Q: What does r²SCAN+rVV10 give for orthorhombic ClGaTe in #62?
A: The calculated density is 4.30 g/cc, the formation energy with respect to competing phases is 15 meV per atom and the crystal binding energy relative to isolated atoms is 3.14 eV per atom.
In experiments on ClGaTe (phase not stated), the density is 4.17 g/cm³.

Task: estimate the r²SCAN+rVV10 result for cubic CdLi6Te4 in #227.
Answer: heat of formation -0.95 eV per atom

Task: estimate the RPBE result for the (101) face of orthorhombic AlIrY in #62.
Answer: non-dissociative N2 adsorption energy with the RPBE functional -0.18 eV

Task: estimate the r²SCAN result for triclinic Ir4NaO24Sr7Ta4 in #1 (remark: the magnetic order is undecided).
Answer: largest site-resolved magnetic moment 0.12 μ_B, saturation magnetisation μ_0M_s 0.02 T, absolute DOS spin polarization at E_F 65 % and E(lowest non-FM order) − E(FM) 3 meV per magnetic atom

Q: What does r²SCAN give for Ni3Sn in P63/mmc?
A: The net magnetic moment μ is 0.00 μB per atom.

Task: estimate the r²SCAN+rVV10 result for triclinic AcLiMo6S2Se6 in #2.
Answer: theoretical band gap E_g 1.07 eV

Q: What does r²SCAN+rVV10 give for the (11-1) surface of Cu2GaAlSe2S2 in C2?
A: The semi-local DFT electron affinity (EA) is 4.01 eV and the semilocal ionization energy is 5.38 eV.

Q: What does r²SCAN give for MnAs in F-43m?
A: The atomic volume is 23.4 Å³/atom.
Experiment gives MnAs (Pnma) a volume of 16.73 Å³/atom (diffraction).

Q: What does r²SCAN give for MoPt2-type VPt2 in Immm?
A: The net magnetic moment μ is 0.00 μB per atom.

Task: estimate the r²SCAN+rVV10 result for Al7Cr3Te14 in R-3.
Answer: calculated density 4.91 g/cc, formation energy with respect to competing phases 35 meV per atom, crystal binding energy relative to isolated atoms 3.49 eV per atom and density of states at the Fermi energy 0.26 per eV per atom

Task: estimate the r²SCAN result for the (110) face of cubic InNi4Sc in #216 (ISPIN = 1).
Answer: surface energy σ 1.92 J m⁻²

Task: estimate the r²SCAN result for orthorhombic O5TiTl2 in #55 (remark: no self-trapped carrier was found).
Answer: stabilization energy due to electron self-trapping 0.00 eV

Task: estimate the r²SCAN result for monoclinic ordered GeSe0.2S0.8 in #12.
Answer: calculated density 4.68 g/cc, formation energy with respect to competing phases 156 meV per atom and crystal binding energy relative to isolated atoms 3.51 eV per atom

Task: estimate the r²SCAN result for triclinic Br2Cl8Ga2Hg3I14Sn6 in #2.
Answer: atomic volume 39.6 Å³/atom

Q: What does r²SCAN+U give for tetragonal Fe7O28Sr12W in #99 (remark: the magnetic order is undecided)?
A: The largest site-resolved magnetic moment is 3.94 μ_B, the saturation magnetisation μ_0M_s is 0.57 T, the absolute DOS spin polarization at E_F is 100 % and the E(lowest non-FM order) − E(FM) is 0.0 meV per magnetic atom.

Task: estimate the r²SCAN result for cubic Al2Eu3O12Si3 in #230.
Answer: theoretical band gap E_g 0.00 eV

Task: estimate the HSE result for rhombohedral RbSe2Y in #166.
Answer: theoretical direct gap E_g^dir 3.63 eV and theoretical SOC-corrected band gap 2.66 eV

Task: estimate the HSEsol result for Si6O11S2 in C2.
Answer: heat of formation -2.63 eV per atom

Q: What does r²SCAN give for tetragonal Cu4Si2Zr in #136?
A: The compression modulus is 157 GPa.

Task: estimate the HSE06+D3 result for rhombohedral AsBiBrIMg in #160.
Answer: theoretical band gap E_g 1.46 eV

Q: What does r²SCAN give for cubic C31CuZr32 in #221 (ISPIN = 1)?
A: The heat of formation is -0.95 eV per atom.

Q: What does r²SCAN give for the (111) surface of La2AcNi6B6C3 in Fmmm (no spin)?
A: The surface energy σ is 1.50 J m⁻².

Q: What does HSE give for monoclinic ordered Mg0.75Zn0.25O in #12?
A: The theoretical band gap E_g is 4.30 eV.

Task: estimate the r²SCAN result for hexagonal C3Re4Tc in #194.
Answer: calculated density 16.43 g/cc, formation energy with respect to competing phases 45 meV per atom, crystal binding energy relative to isolated atoms 7.44 eV per atom and density of states at the Fermi energy 0.31 per eV per atom

Q: What does r²SCAN give for monoclinic CGa2Zr6 in #14 (remark: the magnetic order is undecided)?
A: The net magnetic moment μ is 0.12 μB per atom.

Q: What does the study of a defect (r²SCAN, against HSE06's band edges, with one trapped carrier's self-interaction removed) give for the Be_B defect in rhombohedral B2CaGeO6 in #148?
A: The dopant formation energy ΔE_f at E_F = E_VBM + E_g/2 is 0.97 eV.

Task: estimate the r²SCAN result for Ti2ReCoNiGa in P3m1.
Answer: heat of formation -0.48 eV per atom

Task: estimate the r²SCAN result for Zr3GeO8 in I-42m.
Answer: heat of formation -3.27 eV per atom

Task: estimate the r²SCAN+U result for tetragonal Ba2BiCoO6 in #139.
Answer: heat of formation -2.00 eV per atom

Task: estimate the r²SCAN result for the (110) face of monoclinic Na23S31Sb7 in #5.
Answer: surface energy σ 0.22 J m⁻²

Q: What does r²SCAN give for the neutral V_Co defect in trigonal Co4Mn2Sb3Ti in #156?
A: The total magnetic moment difference (cell with one vacancy minus perfect cell) is 0.93 μ_B.

Task: estimate the r²SCAN result for the (001) face of tetragonal P2Se4Si2Zn3 in #122.
Answer: surface energy σ 0.48 J m⁻²